Computed values

Compound  Space group  Case  Method  Remark  Result  experiment
Mg3Al2P4  C2/c  under 6 GPa pressure  r²SCAN  -  volume 18 Å³/atom  -
PbHg3S2Se2  Fmm2  -  PBEsol  doubtful  mean electronic relative permittivity 9.719; long-wavelength refractive index (mean over directions) 3.118  -
SrCa2Cu9  R-3m  (0001) in-plane biaxial strain of -2%  PET-OMat-S (machine-learned potential)  -  energy relative to the unstrained cell 4.284 meV/atom; mean in-plane stress, positive in tension -2.147 GPa  -
In3Ga2As2Sb3  C2  -  HSE06  -  calculated band gap 0.4 eV  -
magnesium metasilicate post-perovskite  Cmcm  -  AM05  doubtful: it includes the strain energy of another functional's geometry  formation energy -2.6 eV/atom  MgSiO3 (enstatite, Pbca): formation enthalpy -1546.8 kJ/mol (298 K)
CdBe3S3Te  R3m  -  N12  -  mean electron effective mass 0.39 m_e  -
V2CrRu9  P4/mmm  -  PBEsol  without LO-TO splitting  highest zone-center phonon frequency 226 cm-1  -
Ti3SnSe3Te5  P3m1  in the unit cell of Ti3VSe3Te5  rev-vdW-DF2  -  density of states within about 0.4 eV of the Fermi level 0.675 states/eV per atom  -
Ca2Co2CuO5  Amm2  (001) in-plane biaxial strain of +2%  PET-OMat-S (machine-learned potential)  -  energy relative to the unstrained cell 3.415 meV/atom; mean in-plane stress, positive in tension 2.109 GPa  -
Pb3CdSnTe5  R3m  -  r²SCAN  -  lattice constant a 4.534 Å; lattice constant c 55.49 Å; density 7.518 g/cm³; mean distance to the nearest neighbour 3.180 Å; shortest distance from Cd to its first shell of neighbours 3.088 Å; longest distance from Cd to its first shell of neighbours 3.092 Å  -
silicon(IV) oxide  P6322  -  LDA  -  mean electron effective mass 0.58 m_e  SiO2 (amorphous): electron mass 0.5 m_e (film, tunnelling effective mass, thermally grown thin oxide, Fowler-Nordheim tunnelling)
HfTa2VC3  R3m  -1% biaxial strain in the (0001) plane  MACE-MPA-0 (machine-learned potential)  -  volume 12 Å³/atom  -
ordered Sn0.5Ge0.5As  I-42d  -  WC  -  density of states within about 0.2 eV of the Fermi level 0.281 states/eV per atom  -
Cu2Al  Immm  -  LDA  -  density of states within about 0.2 eV of the Fermi level 0.242 states/eV per atom; mean Fermi velocity 10.33 10⁵ m/s  -
TaNiCo2  P4/mmm  -  EAM (force field)  without LO-TO splitting  highest zone-center phonon frequency 288 cm-1  -
Mg2Lu2Pt3  R-3m  in the unit cell of Mg2Sc2Pt3  OFR2  -  calculated band gap 0.0 eV  -
Pt10PbGe  Pmmm  -  PET-MAD-S 1.6 (machine-learned potential)  -  volume 16 Å³/atom  -
Pb2RuBiO6  Fm-3m  -  HSE06  -  density 9.279 g/cm³; mean distance to the nearest neighbour 2.169 Å; lattice constant a 8.374 Å; mean distance from the Pb site to its 12 nearest neighbours 2.965 Å  -
SrFeSn3  I4mm  -  SCAN+rVV10  -  density of states within about 0.2 eV of the Fermi level 0.626 states/eV per atom; spin polarisation near the Fermi level -44.53 %; largest spin moment on one atom 2.330 μB  -
MnPt2Al  Cmmm  +3% biaxial (010) strain at constant perpendicular cell length  HSE06  not the ground state  calculated band gap 0.0 eV  -
Pb3MgHg2Te6  Cmmm  under 4 GPa pressure  MACE-MPA-0 (machine-learned potential)  -  volume 30 Å³/atom  -
Ca2FeMoO6  I4/m  in the unit cell of Sr2FeMoO6  mBEEF  -  net magnetic moment 0.4 μB/atom  Ca2FeMoO6 (P21/c): net moment 0.36 μB/atom (give or take 0.1, with Fe on 4% of the Mo sites, at 5 K, by SQUID magnetometry, on a polycrystal)
Ca8CoNi3  Pm  -  r²SCAN  -  mean distance from the Co site to its 2 nearest neighbours 2.243 Å  -
φ-AgIn2  I4/mcm  +1.5% uniaxial strain along [001]  PET-MAD-S 1.6 (machine-learned potential)  -  energy relative to the unstrained cell 0.800 meV/atom; uniaxial stress, positive in tension 0.739 GPa  -